Simulation summary

Within PBEsol, SrCd2As2 in C2/m is found to have a Voigt–Reuss–Hill shear modulus of 30.04 GPa, a Young's modulus (Voigt–Reuss–Hill average) of 75.84 GPa, a highest Γ-point phonon frequency of the simulation cell of 182.3 cm^-1, a Poisson's ratio (Hill) of 0.262, an aggregate compressional wave velocity VP of 3.903 km s⁻¹ and a speed of sound (shear waves, polycrystal) of 2.216 km s⁻¹.
When unstrained GeTe (R3m) is measured, the shear modulus is 23.4 GPa (ultrasonic pulse-echo time of flight) and the Young's modulus is 50.9 GPa (resonant ultrasound spectroscopy at room temperature). rhombohedral germanium telluride (+1.5% isotropic strain within the (0001) plane) was studied in PBEsol, where its Voigt–Reuss–Hill shear modulus equals 26.41 GPa, its Young's modulus (Voigt–Reuss–Hill average) equals 65.30 GPa, its C11 equals 99.14 GPa, its C12 equals 15.43 GPa and its C13 equals 24.18 GPa.
When LiH (Fm-3m) is measured, the shear modulus is 36 GPa (isotropic average of measured elastic constants), the Young's modulus is 78.1 GPa (polycrystal, 298 K, 6Li isotope, ultrasound), the C11 is 67.2 GPa (B1, single crystal, 298 K), the C12 is 14.93 GPa (single crystal, 298 K, 7Li isotope, adiabatic), the C44 is 42.4 GPa (single crystal, ultrasonic sound velocity) and the Poisson's ratio is 0.08 (polycrystal, 298 K, 7Li isotope, ultrasound). LiH in Fm-3m was studied in PET-OMAD-S (machine-learned potential), where its Voigt–Reuss–Hill shear modulus equals 37.60 GPa, its Young's modulus (Voigt–Reuss–Hill average) equals 84.46 GPa, its C11 equals 87.03 GPa, its C12 equals 12.50 GPa, its C44 equals 37.83 GPa and its Poisson's ratio (Hill) equals 0.123.
Within PET-OMAD-S (machine-learned potential), TiAl2 in Cmcm is found to have a Voigt–Reuss–Hill shear modulus of 63.98 GPa, a Young's modulus (Voigt–Reuss–Hill average) of 157.6 GPa, a Poisson's ratio (Hill) of 0.232, an aggregate compressional wave velocity VP of 7.169 km s⁻¹, a speed of sound (shear waves, polycrystal) of 4.236 km s⁻¹ and a Debye temperature from elastic wave velocities of 556.7 K.
Within PBEsol, B2PSb in R3m (uniaxial strain ε = +1.5% along [0001]) is found to have a Voigt–Reuss–Hill shear modulus of 107.8 GPa, a Young's modulus (Voigt–Reuss–Hill average) of 250.1 GPa, a C11 of 278.3 GPa, a C12 of 52.69 GPa and a C13 of 35.16 GPa.
In experiments on RbBr (Fm-3m), the shear modulus is 6.46 GPa (rock salt, single crystal, 300 K, Hill average of measured single-crystal constants, ultrasonic pulse), the Young's modulus is 16.71 GPa (NaCl structure, polycrystal, 298 K, Voigt-Reuss-Hill average of single-crystal constants, from single-crystal elastic constants), the C11 is 31.52 GPa (cubic, single crystal, 300 K), the C12 is 4.8 GPa (NaCl type, single crystal, 298 K) and the C44 is 3.85 GPa (rock salt, single crystal). rock-salt rubidium bromide in Fm-3m was studied in PBEsol, where its Voigt–Reuss–Hill shear modulus equals 6.93 GPa, its Young's modulus (Voigt–Reuss–Hill average) equals 17.84 GPa, its C11 equals 33.65 GPa, its C12 equals 4.10 GPa, its C44 equals 3.95 GPa and its highest Γ-point phonon frequency of the simulation cell equals 90.18 cm^-1.
Within PET-OMAD-S (machine-learned potential), In2AlSb3 in Imm2 is found to have a Voigt–Reuss–Hill shear modulus of 22.60 GPa, a Young's modulus (Voigt–Reuss–Hill average) of 58.15 GPa, a Poisson's ratio (Hill) of 0.287, an empirical Vickers hardness estimate of 3.412 GPa, an aggregate compressional wave velocity VP of 3.782 km s⁻¹ and a speed of sound (shear waves, polycrystal) of 2.068 km s⁻¹.
Within PBEsol, MgZnTe2 in R3m is found to have a Voigt–Reuss–Hill shear modulus of 16.14 GPa, a Young's modulus (Voigt–Reuss–Hill average) of 42.94 GPa, a C11 of 67.06 GPa, a C12 of 30.05 GPa and a C13 of 27.39 GPa.
As measured, TaV2 (Fd-3m) has a shear modulus of 47.8 GPa (10 K, resonant ultrasound spectroscopy) and a Poisson's ratio of 0.375 (300 K, resonant ultrasound spectroscopy). As measured, TaV2 (alloy, Im-3m) has a Young's modulus of 143.8 GPa (295 K, resonant ultrasound spectroscopy). C15 TaV2 was studied in PET-MAD-S 1.6 (machine-learned potential), where its Voigt–Reuss–Hill shear modulus equals 78.61 GPa, its Young's modulus (Voigt–Reuss–Hill average) equals 204.5 GPa, its C11 equals 293.1 GPa, its C12 equals 110.1 GPa, its C44 equals 71.02 GPa and its Poisson's ratio (Hill) equals 0.301.
RuIrNiAl3 in P4mm was studied in PET-OMAD-S (machine-learned potential), where its Voigt–Reuss–Hill shear modulus equals 107.0 GPa, its Young's modulus (Voigt–Reuss–Hill average) equals 271.2 GPa, its C11 equals 305.5 GPa, its C12 equals 147.3 GPa, its C13 equals 125.6 GPa and its C33 equals 340.2 GPa.
W3Ni in Pm-3m was studied in PET-OMat-S (machine-learned potential), where its Voigt–Reuss–Hill shear modulus equals 62.99 GPa, its Young's modulus (Voigt–Reuss–Hill average) equals 175.9 GPa, its C11 equals 300.9 GPa, its C12 equals 273.0 GPa, its C44 equals 149.6 GPa and its Poisson's ratio (Hill) equals 0.396.
Mg4Ag3PdSb4 in P-43m was studied in PBEsol, where its Voigt–Reuss–Hill shear modulus equals 28.55 GPa, its Young's modulus (Voigt–Reuss–Hill average) equals 75.69 GPa, its highest Γ-point phonon frequency of the simulation cell equals 222.4 cm^-1, its MgPdSb–MgAgSb mixing energy (F-43m endmembers as reference) equals -16.17 meV atom⁻¹, its Poisson's ratio (Hill) equals 0.326 and its aggregate compressional wave velocity VP equals 4.156 km s⁻¹.
Within EAM (force field), NiCuAl in P3m1 (remark: doubtful: it relaxed to a cell whose proportions differ from the given one's by over 8%) is found to have a Voigt–Reuss–Hill shear modulus of 24.65 GPa, a Young's modulus (Voigt–Reuss–Hill average) of 65.87 GPa, a C11 of 109.5 GPa, a C12 of 48.81 GPa, a C13 of 38.94 GPa and a C33 of 131.0 GPa.
Measurements on KBr (Fm-3m) at ambient pressure find a Young's modulus of 27 GPa, a C11 of 35 GPa (single crystal, 298 K, adiabatic) and a C12 of 5.8 GPa (adiabatic). Measurements on KBr (cubic, Fm-3m) at ambient pressure find a C44 of 5.1 GPa (single crystal, 298 K). Measurements on KBr (rock salt, Fm-3m) at ambient pressure find a shear modulus of 7.86 GPa (300 K, Hill average of single-crystal constants, ultrasonic pulse). rock-salt potassium bromide in Fm-3m (P = 1.5 GPa) was studied in PBEsol, where its Voigt–Reuss–Hill shear modulus equals 9.33 GPa, its Young's modulus (Voigt–Reuss–Hill average) equals 24.59 GPa, its C11 equals 54.97 GPa, its C12 equals 6.37 GPa and its C44 equals 4.27 GPa.
Within PBEsol, CsZnCl3 in Pm-3m is found to have a Voigt–Reuss–Hill shear modulus of 22.08 GPa, a Young's modulus (Voigt–Reuss–Hill average) of 56.28 GPa, a C11 of 65.72 GPa, a C12 of 29.43 GPa and a C44 of 25.18 GPa.
Within PBEsol, tetragonal palladium(II) oxide (P = 15 GPa) is found to have a Voigt–Reuss–Hill shear modulus of 27.85 GPa, a Young's modulus (Voigt–Reuss–Hill average) of 80.55 GPa, a C11 of 309.4 GPa, a C12 of 160.8 GPa, a C13 of 251.2 GPa and a C33 of 447.6 GPa.
Experimentally, MgO (Fm-3m) has a shear modulus of 130.2 GPa (experimental value quoted from Sinogeikin and Bass), a Young's modulus of 332 GPa (298 K, Irtran 5) and a transverse speed of sound of 6.04 km/s (isotropic average). Experimentally, MgO (rock salt, Fm-3m) has a Poisson's ratio of 0.18 (293 K) and a longitudinal speed of sound of 9.71 km/s (polycrystal). Within PET-OMAD-S (machine-learned potential), wurtzite magnesium oxide is found to have a Voigt–Reuss–Hill shear modulus of 41.49 GPa, a Young's modulus (Voigt–Reuss–Hill average) of 111.1 GPa, a highest Γ-point phonon frequency of the simulation cell of 538.9 cm^-1, a Poisson's ratio (Hill) of 0.339, an aggregate compressional wave velocity VP of 7.778 km s⁻¹ and a speed of sound (shear waves, polycrystal) of 3.841 km s⁻¹.
Ba4S3O in Pm-3m was studied in PET-OMAD-S (machine-learned potential), where its Voigt–Reuss–Hill shear modulus equals 26.80 GPa, its Young's modulus (Voigt–Reuss–Hill average) equals 67.91 GPa, its highest Γ-point phonon frequency of the simulation cell equals 188.0 cm^-1, its Poisson's ratio (Hill) equals 0.267, its aggregate compressional wave velocity VP equals 4.271 km s⁻¹ and its speed of sound (shear waves, polycrystal) equals 2.408 km s⁻¹.
Ti4C3N in Pm-3m was studied in PET-OMAD-S (machine-learned potential), where its Voigt–Reuss–Hill shear modulus equals 167.4 GPa, its Young's modulus (Voigt–Reuss–Hill average) equals 414.1 GPa, its highest Γ-point phonon frequency of the simulation cell equals 610.0 cm^-1, its TiC–TiN mixing energy (Fm-3m endmembers as reference) equals -40.33 meV atom⁻¹, its Poisson's ratio (Hill) equals 0.237 and its aggregate compressional wave velocity VP equals 9.701 km s⁻¹.
Mg3CdO4 in Pm-3m was studied in PBEsol, where its Voigt–Reuss–Hill shear modulus equals 90.04 GPa, its Young's modulus (Voigt–Reuss–Hill average) equals 226.2 GPa, its highest Γ-point phonon frequency of the simulation cell equals 567.9 cm^-1, its CdO–MgO mixing energy (Fm-3m endmembers as reference) equals 125.9 meV atom⁻¹, its Poisson's ratio (Hill) equals 0.256 and its aggregate compressional wave velocity VP equals 7.506 km s⁻¹.
Within PET-MAD-S 1.6 (machine-learned potential), NbMo2 in P-3m1 is found to have a Voigt–Reuss–Hill shear modulus of 75.57 GPa, a Young's modulus (Voigt–Reuss–Hill average) of 196.5 GPa, a C11 of 260.0 GPa, a C12 of 108.8 GPa, a C13 of 122.8 GPa and a C33 of 246.5 GPa.
1T-SnSSe (+2% isotropic strain within the (0001) plane) was studied in PBE+D3(BJ), where its Voigt–Reuss–Hill shear modulus equals 20.25 GPa, its Young's modulus (Voigt–Reuss–Hill average) equals 50.40 GPa, its C11 equals 99.95 GPa, its C12 equals 26.78 GPa and its C13 equals 17.29 GPa.
Within PET-OMAD-S (machine-learned potential), Mg3SbAs in C2/m is found to have a Voigt–Reuss–Hill shear modulus of 20.42 GPa, a Young's modulus (Voigt–Reuss–Hill average) of 53.59 GPa, a highest Γ-point phonon frequency of the simulation cell of 312.0 cm^-1, a Poisson's ratio (Hill) of 0.312, an aggregate compressional wave velocity VP of 4.423 km s⁻¹ and a speed of sound (shear waves, polycrystal) of 2.312 km s⁻¹.
Within PET-OMAD-S (machine-learned potential), sodium lutetium sulfide (NaLuS2) in C2/m is found to have a Voigt–Reuss–Hill shear modulus of 26.03 GPa, a Young's modulus (Voigt–Reuss–Hill average) of 64.70 GPa, a highest Γ-point phonon frequency of the simulation cell of 250.8 cm^-1, a Poisson's ratio (Hill) of 0.243, an aggregate compressional wave velocity VP of 3.866 km s⁻¹ and a speed of sound (shear waves, polycrystal) of 2.254 km s⁻¹.
Ta2MoB6 in R-3m was studied in PET-OMAD-S (machine-learned potential), where its Voigt–Reuss–Hill shear modulus equals 176.1 GPa, its Young's modulus (Voigt–Reuss–Hill average) equals 433.7 GPa, its highest Γ-point phonon frequency of the simulation cell equals 830.9 cm^-1, its Poisson's ratio (Hill) equals 0.232, its aggregate compressional wave velocity VP equals 6.822 km s⁻¹ and its speed of sound (shear waves, polycrystal) equals 4.031 km s⁻¹.
Within PET-OMAD-S (machine-learned potential), Nb3Sb in Pm-3n is found to have a Voigt–Reuss–Hill shear modulus of 82.95 GPa, a Young's modulus (Voigt–Reuss–Hill average) of 213.3 GPa, a C11 of 301.2 GPa, a C12 of 98.17 GPa, a C44 of 72.45 GPa and a highest Γ-point phonon frequency of the simulation cell of 232.9 cm^-1.
Within PET-OMAD-S (machine-learned potential), TaZr2C2N in P3m1 is found to have a Voigt–Reuss–Hill shear modulus of 151.3 GPa, a Young's modulus (Voigt–Reuss–Hill average) of 376.1 GPa, a C11 of 440.1 GPa, a C12 of 131.8 GPa, a C13 of 163.1 GPa and a C33 of 396.0 GPa.
SiSn in P-6m2 was studied in PBEsol, where its Voigt–Reuss–Hill shear modulus equals 37.27 GPa, its Young's modulus (Voigt–Reuss–Hill average) equals 93.05 GPa, its C11 equals 119.5 GPa, its C12 equals 37.88 GPa, its C13 equals 25.35 GPa and its C33 equals 138.9 GPa.
Within PET-OMAD-S (machine-learned potential), Cs3RbH4 in Pm-3m is found to have a Voigt–Reuss–Hill shear modulus of 7.37 GPa, a Young's modulus (Voigt–Reuss–Hill average) of 17.04 GPa, a highest Γ-point phonon frequency of the simulation cell of 564.9 cm^-1, a CsH–RbH mixing energy (Fm-3m endmembers as reference) of 5.835 meV atom⁻¹, a Poisson's ratio (Hill) of 0.156 and an aggregate compressional wave velocity VP of 2.292 km s⁻¹.
Within PBEsol, B2NAs in P-4m2 (+2% isotropic strain within the (001) plane) is found to have a Voigt–Reuss–Hill shear modulus of 160.4 GPa, a Young's modulus (Voigt–Reuss–Hill average) of 372.2 GPa, a C11 of 388.8 GPa, a C12 of 41.47 GPa, a C13 of 96.50 GPa and a C33 of 402.7 GPa.
Experiment gives unstrained BP (F-43m) a shear modulus of 136 GPa, a Young's modulus of 362 GPa (polycrystal, nanoindentation) and a Poisson's ratio of 0.19. zinc-blende boron phosphide in F-43m (uniaxial strain ε = +0.75% along [111]) was studied in PBEsol, where its Voigt–Reuss–Hill shear modulus equals 162.7 GPa, its Young's modulus (Voigt–Reuss–Hill average) equals 367.7 GPa, its strain energy Es equals 0.679 meV atom⁻¹, its uniaxial tensile stress (negative in compression) equals 3.051 GPa and its Poisson's ratio (Hill) equals 0.130.
half-Heusler LuNiSb in F-43m was studied in PBEsol, where its Voigt–Reuss–Hill shear modulus equals 67.32 GPa, its Young's modulus (Voigt–Reuss–Hill average) equals 167.1 GPa, its C11 equals 211.8 GPa, its C12 equals 55.20 GPa and its C44 equals 60.87 GPa.